{"compound": "AlTaO4", "space_group": "C2/m", "system": "(100) surface, 11.6 Å film", "method": "PBEsol", "theoretical lowest direct band-gap energy E_dir [eV]": 3.969}
{"compound": "ordered InSe0.5S0.5", "space_group": "P-3m1", "system": "isolated sheet, 3 ML", "method": "HSEsol", "theoretical lowest direct band-gap energy E_dir [eV]": 1.743}
{"compound": "2H-SnS2", "system": "isolated sheet, 5 ML", "method": "PBE", "theoretical lowest direct band-gap energy E_dir [eV]": 1.667, "measured": "bulk SnS2 (P-3m1): smallest direct gap = 2.88 eV (optical measurement)"}
{"compound": "wulfenite (PbMoO4)", "space_group": "I41/a", "method": "r²SCAN", "theoretical lowest direct band-gap energy E_dir [eV]": 3.136}